{"compound": "CoPtSi2 (010) surface", "space_group": "Pmc21", "system": "11.8 Å slab", "method": "PW91", "work function Φ [eV]": 4.7}
{"compound": "PtCu4", "space_group": "Immm", "system": "(001) surface, 19.7 Å film", "method": "DFT-LDA", "work function Φ [eV]": 4.4}
{"compound": "ordered Hf0.6Zr0.4N", "space_group": "R-3m", "method": "r²SCAN", "near-Fermi-level density of states (DOS, window half-width ≈ 0.4 eV) [states/eV per atom]": 0.304}
{"compound": "Ag2CuSn", "space_group": "P21/m", "method": "DFT-LDA", "remark": "doubtful: it includes the strain energy of another functional's geometry", "enthalpy of formation [eV per atom]": 0.0}
{"compound": "Ga3In2N8Y3", "space_group": "Cm", "method": "GGA-PBE", "electron effective mass m* [m_e]": 0.16}
{"compound": "D022 Al3V", "system": "indium incorporated on the aluminum sublattice (site 1 of 2), 1 out of 27", "method": "vdW-DF", "near-Fermi-level density of states (DOS, window half-width ≈ 0.4 eV) [states/eV per atom]": 0.263}
{"compound": "ordered Al0.75In0.25P0.25As0.75", "space_group": "Pm", "system": "neutral antisite aluminum on the indium sublattice, 32 atoms per supercell, pure elements as reference", "method": "GGA-PBEsol", "ΔE_f [eV]": -0.7}
{"compound": "hcp Co", "system": "substitutional nickel impurity, 1 out of 36", "method": "GGA-PBEsol", "near-Fermi-level density of states (DOS, window half-width ≈ 0.4 eV) [states/eV per atom]": 0.954, "spin polarization around the Fermi energy [%]": -50.20, "net magnetic moment of the simulation cell (spin only) [μ_B]": 56.66, "highest spin magnetic moment among all atomic sites [μ_B]": 1.674}
{"compound": "zinc-blende GaN", "space_group": "F-43m", "system": "(110) surface, 11.2 Å film", "experimental value": "bulk GaN (F-43m): band gap = 3.28 eV", "method": "HSE06@PBE", "remark": "doubtful: the step to a band edge, which was taken from another method's bands, may not hold here", "calculated E_gap [eV]": 2.6}
{"compound": "SiTe2", "system": "neutral silicon vacancy in a sheet, cell size N_atoms = 36", "method": "GGA-PBE", "height difference Δz between the highest and lowest atoms [Å]": 3.386, "average outward breathing displacement of the defect's nearest neighbours [Å]": 0.121, "max. displacement of host atoms [Å]": 0.121}
{"compound": "ordered Ge0.3125Si0.6875", "space_group": "Pm", "system": "antimony incorporated on the germanium sublattice (site 3 of 5), 1 out of 10", "method": "GGA-PBEsol", "energy of substitution [eV]": 0.9}
{"compound": "wurtzite AlN", "space_group": "P63mc", "system": "(10-10) surface, 10.8 Å film", "method": "r²SCAN", "average distance from each atom to its closest neighbor [Å]": 1.834, "z_max − z_min of the slab's atomic positions [Å]": 8.865, "min. internuclear distance [Å]": 1.761}
{"compound": "orthorhombic Br3CsPb", "method": "MS2", "calculated E_gap [eV]": 3.1}
{"compound": "NiAs-type CuSn (10-10) surface", "space_group": "P63/mmc", "system": "7.1 Å slab", "method": "r²SCAN", "remark": "doubtful: it includes the strain energy of another functional's geometry", "surface energy γ [J m-2]": 1.0}
{"compound": "MgO3Ti", "system": "(0001)-oriented film, ~9 Å thick, outermost Mg replaced by Sn", "method": "HSE03", "calculated smallest valence-to-conduction band gap at the same k-point [eV]": 3.957}
{"compound": "Mn (311) surface", "space_group": "Fm-3m", "system": "13.6 Å slab", "experimental value": "Mn (I-43m): work function = 3.76 eV (photoelectric)", "method": "GGA-PBEsol", "remark": "doubtful", "work function Φ [eV]": 4.5}
{"compound": "chalcopyrite GaLiSe2", "method": "MACE-MPA-0 (machine-learned potential)", "elastic stiffness coefficient c44 [GPa]": 27.75, "Poisson's ratio (Voigt–Reuss–Hill average)": 0.264, "longitudinal sound speed in the polycrystalline material [km s⁻¹]": 3.691, "transverse wave speed c_T in a polycrystalline solid [km s⁻¹]": 2.089, "Debye temperature derived from elastic moduli [K]": 239.2}
{"compound": "AlAs3GaIn (11-20) surface", "space_group": "P3m1", "system": "4.1 Å slab", "method": "HSE06@PBE", "valence band maximum below the vacuum level [eV]": 5.7}
{"compound": "zinc blende BP", "experimental value": "volume = 11.77 Å³/atom (diffraction)", "method": "SevenNet-l3i5+D3(BJ) (machine-learned potential)", "volume [Å³/atom]": 11}
{"compound": "C3Ge2Si3", "space_group": "Fmm2", "method": "MS2", "remark": "doubtful: it includes the strain energy of another functional's geometry", "enthalpy of formation [eV per atom]": 0.3}
{"compound": "BaF6Ge (11-20) surface", "space_group": "R-3m", "system": "7.5 Å slab", "method": "vdW-DF-cx", "valence band maximum below the vacuum level [eV]": 9.2}
{"compound": "rock salt NTi", "method": "r²SCAN", "near-Fermi-level density of states (DOS, window half-width ≈ 0.4 eV) [states/eV per atom]": 0.385}
{"compound": "TiNb2CN2", "space_group": "Imm2", "method": "PET-MAD-S 1.6 (machine-learned potential)", "enthalpy of formation [eV per atom]": -1.3}
{"compound": "CoOPdSe (11-20) surface", "space_group": "R3m", "system": "7.9 Å slab", "method": "DFT-LDA", "work function Φ [eV]": 5.1}